PtNiSn2 (Pnnm), (010) surface, 3.5 Å film by GGA-PBE → average nearest-neighbor distance ⟨d_NN⟩ 2.595 Å, geometric slab thickness excluding atomic radii 1.798 Å, shortest interatomic distance 2.581 Å
CoNiAl₂ (P2₁) by vdW-DF2 (remark: doubtful: it includes the strain energy of another functional's geometry) → formation enthalpy -0.46 eV/atom
(111)-oriented cubic YSn₃ surface, 8.0 Å thick film by WC (remark: doubtful: it includes the strain energy of another functional's geometry) → γ_surf 0.57 J/m^2
(001)-oriented NiAsSe surface (P2₁3), 5.9 Å thick film by GGA-PBE → γ_surf 0.49 J/m^2
CoAl, thin film exposing the (110) face, thickness ≈ 8 Å by GGA-PBE → density of states within about 0.2 eV of the Fermi energy 0.707 states/eV per atom
NiAgIn₄ (I422) by GGA-PBEsol → lattice parameter a 6.657 Å, c-axis lattice parameter 5.358 Å, ρ 8.754 g/cm3, average nearest-neighbor distance ⟨d_NN⟩ 2.784 Å, shortest interatomic distance 2.679 Å
(010)-oriented PdNiSi₂ surface (Pmn2₁), 10.7 Å thick film by GGA-PBEsol → γ_surf 1.92 J/m^2
Li₂TaSbO₆ (R3) by DFT-LDA → lattice parameter a 5.084 Å, c-axis lattice parameter 13.61 Å
Cd₂ZnCl₆ (C2/m) by revPBE+D3(BJ) (remark: doubtful: it includes the strain energy of another functional's geometry) → formation enthalpy -1.19 eV/atom
Ba₂In₂O₅ (Ima2), neutral V_{In} center (4-fold site), 36-atom supercell by GGA-PBEsol → average nearest-neighbor outward relaxation at the defect site 0.465 Å, maximum atomic displacement in the host lattice 1.317 Å
(110)-oriented NbRu₂Al surface (P4/mmm), 4.4 Å thick film by GGA-PBEsol (remark: doubtful: it includes the strain energy of another functional's geometry) → γ_surf 2.60 J/m^2
orthorhombic SiSe₂, neutral Seᵢ center, (100)-oriented, in-plane biaxial strain of +1.5%, supercell size 36 atoms by PBE0@PBE → calculated largest gap near E_F 3.057 eV, calculated gap between the highest occupied and lowest unoccupied levels 3.057 eV [measured: undoped SiSe2 (phase not stated): band gap 2.4 eV]
Al₂B₂SbP₃ (Fmm2) by MACE-MPA-0 (machine-learned potential) → modulus of rigidity (Hill average) 36.13 GPa, VRH-averaged elastic modulus E 95.23 GPa, maximum zone-centre vibrational frequency of the computational cell 446.6 cm⁻¹, mixing energy relative to AlBSb₂ and AlBP₂ in the P4̄m2 structure 11.31 meV/atom, ν_H 0.318, estimated Vickers hardness (empirical correlation) 5.456 GPa
YScNb₂O₈ (P2), neutral V_{Nb} center (4-fold site), 24-atom supercell, elemental reference states by GGA-PBEsol → energy of formation 16.85 eV
bcc Fe (Im-3m), (001) surface, 5.7 Å film by DFT-LDA → E_vac − E_F 3.87 eV [measured: work function 4.4 eV ((001) face, approximate value)]
(010)-oriented Ta₃NbC₄ surface (C2/m), 7.9 Å thick film by r²SCAN → E_vac − E_F 3.86 eV
Al₃N₂P (Imm2) by GGA-PBE → lattice parameter a 3.343 Å, unit cell dimension b 10.14 Å, c-axis lattice parameter 4.716 Å, ρ 2.905 g/cm3, average nearest-neighbor distance ⟨d_NN⟩ 1.985 Å, shortest interatomic distance 1.919 Å
Si₃C₂ (Cm) by r²SCAN → density of states within about 0.4 eV of the Fermi energy 0.144 states/eV per atom
(112̄0)-oriented PdTeSe surface (P3m1), 9.7 Å thick film by GGA-PBEsol → average nearest-neighbor distance ⟨d_NN⟩ 2.505 Å, geometric slab thickness excluding atomic radii 7.448 Å, shortest interatomic distance 2.441 Å
(010)-oriented SnSiO₄ surface (Cmmm), 6.5 Å thick film by HSE06@PBE → ionization potential 8.87 eV
alpha-PbO (P4/nmm), sheet, 1 layer by HSE06@PBE → calculated E_g^dir 3.634 eV [measured: bulk PbO (P4/nmm): smallest direct gap 2.84 eV (300 K, optical absorption)]
GaAlAs₂ (P3m1) by GGA-PBE → calculated largest gap near E_F 0.832 eV, calculated gap between the highest occupied and lowest unoccupied levels 0.832 eV
VSn₂S₃Se₃ (Cm), 2D slab, 1 ML by DFT-LDA → density of states within about 0.2 eV of the Fermi energy 0.319 states/eV per atom, spin polarization near E_F 31.03 %, maximum atom-resolved spin moment 0.703 Bohr magnetons
(100)-oriented Sc₃In₂N₅ surface (C2/m), 4.6 Å thick film by GGA-PBE (remark: doubtful: it includes the strain energy of another functional's geometry) → γ_surf 2.13 J/m^2
AgInBi (Imm2), (010) surface, 6.3 Å film by GGA-PBEsol → calculated band-gap energy 0.00 eV
(112̄0)-oriented NaBiSSe surface (R3m), 4.1 Å thick film by AM05 → ionization potential 4.63 eV
Ba₂CuO₂Cl (R3̄m), neutral V_{Cu} center, 24-atom supercell, elemental reference states by r²SCAN (remark: doubtful: it includes the strain energy of another functional's geometry) → energy of formation 2.22 eV
LiBiCl₄ (C2/m), 2D slab, 1 ML by PBE0@PBE → ionization potential 8.50 eV
layered perovskite Cs₃Sb₂Br₉, Mg_{Sb} center, 25% Mg doping by PBE+D3(BJ) (remark: doubtful) → total magnetic moment per cell 0.264 Bohr magnetons, maximum atom-resolved spin moment 0.023 Bohr magnetons
TiBr3 (R-3), sheet, 1 layer by r²SCAN → ionization potential 5.52 eV
InGaN₂ (P3m1), neutral V_{In} center (site 1 of 3), 36-atom supercell, elemental reference states by DFT-LDA (remark: doubtful: it includes the strain energy of another functional's geometry) → energy of formation 6.90 eV
BVS4 (I-4), Mo substituting for V, 1 in 5 by PET-OMat-S (machine-learned potential) → energy of substitution 0.63 eV